Calculated properties

According to SevenNet-0 (machine-learned potential), tetragonal HfVN$_{2}$ (space group #123) has a B$_{0}$ of 287 GPa.
At the vdW-DF2 level, L12 Fe$_{3}$Ga (ferromagnetic order) shows a magnetic moment per atom of 1.73 Bohr magnetons per atom.
According to DFT (PBEsol), a sheet of NbS2Cl2 (on the lattice of NbS2Br2) has a calculated band gap E$_{g}$ of 1.54 eV.
As measured, unstrained LiGaO2 (orthorhombic, Pna21) has a band gap of 5.6 eV. According to PW91, α-LiGaO$_{2}$ (space group #166) (uniaxially strained by -1.5% along [0001]) has a calculated min. direct gap of 3.749 eV.
At the DFT (PBEsol) level, trigonal HfMoCN (space group #156) (biaxially strained by +3% in the (0001) plane, cell otherwise fixed) shows a N(E) within ~0.2 eV of E$_{F}$ of 0.452 states/eV per atom, an average Fermi velocity of 3.737 10⁵ m/s, an elastic strain energy of 40.94 meV atom⁻¹ and a mean in-plane stress σ$_{∥}$ (positive = tensile) of 19.07 GPa.
According to PET-OMat-S (machine-learned potential), Fe2CoPd2Ni3 (space group Pmm2) has a lowest zone-centre optic mode frequency (negative when imaginary) of 119.3 cm⁻¹.
According to non-SCC DFTB (tight binding), w-BN (space group P63mc) (+1.5% biaxial strain in the (0001) plane, other dimensions held) has a conduction-band effective mass of 0.72 m₀.
According to DFT (PBE), trigonal PbGeSi$_{6}$ (space group #156) has a mass density of 4.057 g/cm³, an average nearest-neighbor distance of 2.416 Å, an a-axis lattice constant of 3.987 Å, a unit cell dimension c of 13.33 Å and a mean distance d$_{avg}$ of the 4 nearest atoms from the Pb site of 2.617 Å.
According to PBE+D3(BJ), trigonal ordered In$_{0.125}$Ga$_{0.625}$Al$_{0.25}$Te (space group #156) has a volume per atom of 30.7 Å³ per atom.
At the MACE-MPA-0 (machine-learned potential) level, trigonal WSiGe (space group #153) shows a ΔH$_{f}$ of -0.07 eV per atom.
In experiments on TaRu (P4/mmm), the volume is 15.79 Å³/atom (diffraction). According to DFT (PBE), tetragonal TaRu has a volume per atom of 15.9 Å³ per atom.
According to AM05+U, Mg2ZnO3 (space group P-3m1) (+1.6% uniaxial strain along [0001]) has a volume per atom of 9.4 Å³ per atom.
According to DFT-LDA, B2 HfCo (space group Pm-3m) (remark: doubtful) has a N(E) within ~0.2 eV of E$_{F}$ of 1.046 states/eV per atom and an average Fermi velocity of 4.166 10⁵ m/s.
When TiAl (P4/mmm) is measured, the formation enthalpy is -72.7 kJ/mol. According to DFT (PBE), γ-TiAl (space group P4/mmm) has a ΔH$_{f}$ of -0.42 eV per atom.
Measurements on BaTiO3 (R3m) at ambient pressure find a volume of 12.83 Å³/atom (diffraction). According to DFT-LDA, rhombohedral BaTiO$_{3}$ (under 12 GPa) (remark: doubtful) has a volume per atom of 11.6 Å³ per atom.
At the SevenNet-l3i5 (machine-learned potential) level, orthorhombic GaAlNP (space group #26) (biaxially strained by +1.5% in the (001) plane, cell otherwise fixed) shows an elastic strain energy of 3.445 meV atom⁻¹ and a mean in-plane stress σ$_{∥}$ (positive = tensile) of 2.349 GPa.
According to PET-OMat-S (machine-learned potential), Li2Cu2MoS4 (space group I-42m) has a Voigt–Reuss–Hill shear modulus of 23.13 GPa, a polycrystalline Young's modulus (Hill) of 59.72 GPa, a single-crystal elastic constant C11 of 76.34 GPa, a single-crystal elastic constant C12 of 32.15 GPa, a single-crystal elastic constant C13 of 35.36 GPa and a single-crystal elastic constant C33 of 70.00 GPa.
According to DFT (r2SCAN), monoclinic Cd$_{3}$MnFeO$_{5}$ (space group #8) has a largest atomic spin magnetic moment of 4.510 μ_B.
At the DFT (PBE) level, MnZnSn2O6 (space group R3) shows a largest atomic spin magnetic moment of 4.441 μ_B.
According to BLYP, rhombohedral Ag$_{2}$Cu$_{2}$Al (space group #160) (+3.6% strain along [0001], no Poisson relaxation) has a calculated band gap E$_{g}$ of 0.00 eV.
According to DFT (r2SCAN), monoclinic Ta$_{2}$MoVC$_{4}$ (space group #12) (ε$_{biax}$ = -1% in the (001) plane) has a largest C–ligand distance in the first coordination shell of 2.227 Å and a lattice strain perpendicular to the (001) planes of 0.598 %.
At the DFT (PBEsol) level, MgCd5Se3Te3 (space group P3m1) shows an a-axis lattice constant of 4.434 Å, a unit cell dimension c of 21.71 Å, a mass density of 5.418 g/cm³ and an average nearest-neighbor distance of 2.676 Å.
According to MACE-MPA-0 (machine-learned potential), Tl2Te5 (space group I4/m) (remark: without LO-TO splitting) has an ω$_{max}$(Γ) of 135 cm⁻¹.
At the DFT (PBE) level, Co4V4Ge7 (space group I4/mmm) shows an a-axis lattice constant of 12.64 Å and a unit cell dimension c of 5.025 Å.
According to revTPSS, tetragonal MnCoPd$_{6}$ (space group #123) has a N(E) within ~0.2 eV of E$_{F}$ of 0.908 states/eV per atom, a spin polarization near the Fermi level of -24.57 % and a largest atomic spin magnetic moment of 3.969 μ_B.
At the DFT-LDA level, hexagonal MoSnTe$_{4}$ (space group #187) (remark: doubtful: it includes the strain energy of another functional's geometry) shows a ΔH$_{f}$ of -0.07 eV per atom.
According to DFT (PBE), vacancy-ordered double perovskite Cs$_{2}$SnCl$_{6}$ (ε$_{biax}$ = -3% in the (110) plane) has a mass density of 3.296 g/cm³, an average nearest-neighbor distance of 2.746 Å, a d$_{min}$(Cs–first shell) of 3.695 Å, a largest Cs–ligand distance in the first coordination shell of 3.907 Å and a lattice strain perpendicular to the (110) planes of 2.690 %.
According to DFT-LDA, C15 ZrZn$_{2}$ (space group #227) has a N(E) within ~0.2 eV of E$_{F}$ of 1.204 states/eV per atom.
At the PET-OMat-S (machine-learned potential) level, WC-type TaAs shows a B$_{0}$ of 168 GPa.
At the MACE-MPA-0 (machine-learned potential) level, hexagonal MoRu (space group #187) (ε$_{biax}$ = -1.2% in the (0001) plane) shows a lowest zone-centre optic mode frequency (negative when imaginary) of 104.2 cm⁻¹.
According to MACE-MPA-0 (machine-learned potential), orthorhombic ordered Si$_{0.5}$Ge$_{0.5}$ (space group #51) (ε$_{biax}$ = +1% in the (010) plane) has an elastic strain energy of 2.217 meV atom⁻¹ and a mean in-plane stress σ$_{∥}$ (positive = tensile) of 1.611 GPa.
According to DFT (PBE), orthorhombic Ti$_{3}$Ru$_{2}$Al$_{3}$ (space group #25) (uniaxially strained by -1.6% along [100]) has a volume per atom of 15.0 Å³ per atom.